DFT results

chalcopyrite AgGaS2 (space group I-42d), -0.75% uniaxial strain along [001] / N12 (remark: without LO-TO splitting) / maximum zone-center phonon frequency (no LO-TO splitting): 359 cm^-1; vs observed: unstrained AgGaS2 (I-42d): highest zone-centre phonon = 368 cm⁻¹ (a transverse E mode)